Calculated properties

Co2PtFe8 [C2/m, No. 12]; EAM (force field) (remark: without LO-TO splitting); ω_max(Γ): 305 cm-1
MnCu14Sn [P4/mmm, No. 123]; MACE-MPA-0 (machine-learned potential) (remark: without LO-TO splitting); ω_max(Γ): 235 cm-1
In2CuSb [Amm2, No. 38]; PET-OMat-S (machine-learned potential) (remark: without LO-TO splitting); ω_max(Γ): 188 cm-1
Ni7Ga [I4/mmm]; GGA-PBEsol (remark: without LO-TO splitting); ω_max(Γ): 300 cm-1
Na2CdSnCl6 [R3, No. 146]; r²SCAN (remark: without LO-TO splitting); ω_max(Γ): 247 cm-1
Sr3Fe2CuO8 [Pmmm, No. 47]; CHGNet 0.3.0 (machine-learned potential) (remark: without LO-TO splitting); ω_max(Γ): 520 cm-1
B5P2NSb2 [R3m, No. 160]; PET-OMat-S (machine-learned potential) (remark: without LO-TO splitting); ω_max(Γ): 915 cm-1
V2Ir3Zn [P4/mmm, No. 123]; MACE-MPA-0 (machine-learned potential) (remark: without LO-TO splitting); ω_max(Γ): 278 cm-1
Ba5Si [P4/mmm, No. 123]; PET-OMat-S (machine-learned potential) (remark: without LO-TO splitting); ω_max(Γ): 158 cm-1
C7H7NO3S [P-1, No. 2], at 6 GPa; PET-MAD-S 1.6+D3(BJ) (machine-learned potential) (remark: without LO-TO splitting); ω_max(Γ): 3276 cm-1
CdLi5 [P-62m, No. 189]; PET-MAD-S 1.6 (machine-learned potential) (remark: without LO-TO splitting); ω_max(Γ): 354 cm-1
Sr2UMgO6 [Fm-3m, No. 225]; GGA-PBEsol (remark: without LO-TO splitting); ω_max(Γ): 797 cm-1
Zr2Ta2NbRu [C2/m, No. 12]; PET-OMat-S (machine-learned potential) (remark: without LO-TO splitting); ω_max(Γ): 277 cm-1
PdTe (palladium monotelluride) [Fm-3m, No. 225], +1.5% biaxial strain in the (001) plane; PET-OMat-S (machine-learned potential) (remark: without LO-TO splitting); ω_max(Γ): 136 cm-1
NbMnCoPt [Pmmm, No. 47]; LDA (remark: without LO-TO splitting); ω_max(Γ): 270 cm-1
zinc blende magnesium selenide [F-43m, No. 216]; r²SCAN (remark: without LO-TO splitting); ω_max(Γ): 274 cm-1
Hg4SnSe5 [R-3m, No. 166]; MACE-MPA-0 (machine-learned potential) (remark: without LO-TO splitting); ω_max(Γ): 142 cm-1
La4In3 [R-3, No. 148]; r²SCAN (remark: without LO-TO splitting); ω_max(Γ): 126 cm-1
Fe6PtPdIr2 [P4mm]; MACE-MPA-0 (machine-learned potential) (remark: not the ground state; without LO-TO splitting); ω_max(Γ): 248 cm-1
CO2 (carbon dioxide) [R-3c, No. 167]; BLYP+D3 (remark: without LO-TO splitting); ω_max(Γ): 2291 cm-1; vs experiment: CO2 (alpha-CO2 (cubic), Pa-3): highest zone-centre phonon 2344 cm⁻¹ (film, 65 K, infrared transmission spectroscopy)
Ag2PdO2 [Immm, No. 71]; PET-MAD-S 1.6 (machine-learned potential) (remark: without LO-TO splitting); ω_max(Γ): 501 cm-1
Hf4Si2GeZn [P-6m2]; PET-MAD-S 1.6 (machine-learned potential) (remark: without LO-TO splitting); ω_max(Γ): 389 cm-1
Hg2Cd2S2TeSe [P4/mmm, No. 123]; PET-MAD-S 1.6 (machine-learned potential) (remark: without LO-TO splitting); ω_max(Γ): 193 cm-1
VMnCoPd [Pmmm, No. 47]; r²SCAN (remark: doubtful; without LO-TO splitting); ω_max(Γ): 268 cm-1
Ba2UZnO6 [Fm-3m, No. 225], +3% biaxial strain in the (001) plane; r²SCAN (remark: without LO-TO splitting); ω_max(Γ): 735 cm-1; vs experiment: unstrained Ba2UZnO6 (Fm-3m): highest zone-centre phonon 762 cm⁻¹ (powder, Raman)
TaCu2 [I4/mmm, No. 139]; MACE-MPA-0 (machine-learned potential) (remark: without LO-TO splitting); ω_max(Γ): 195 cm-1
KP6 [Pm-3m, No. 221]; PET-OMAD-S (machine-learned potential) (remark: without LO-TO splitting); ω_max(Γ): 493 cm-1
RhPdBi [P4/nmm, No. 129]; GGA-PBEsol (remark: without LO-TO splitting); ω_max(Γ): 198 cm-1
KLiTlBi [R3m, No. 160]; PBEsol+D3(BJ) (remark: doubtful: it relaxed to a cell whose proportions differ from the given one's by over 8%; without LO-TO splitting); ω_max(Γ): 341 cm-1
Cs2Na2NiPdSe4 [Pmm2, No. 25]; GGA-PBEsol (remark: without LO-TO splitting); ω_max(Γ): 269 cm-1
alpha-Mg2V2O7 [P21/c], -3% uniaxial strain along [010], other dimensions held; HSE (remark: without LO-TO splitting); ω_max(Γ): 1047 cm-1
ordered InTe0.5Se0.5 [P6_3mc, No. 186]; HSE06+D3 (remark: without LO-TO splitting); ω_max(Γ): 216 cm-1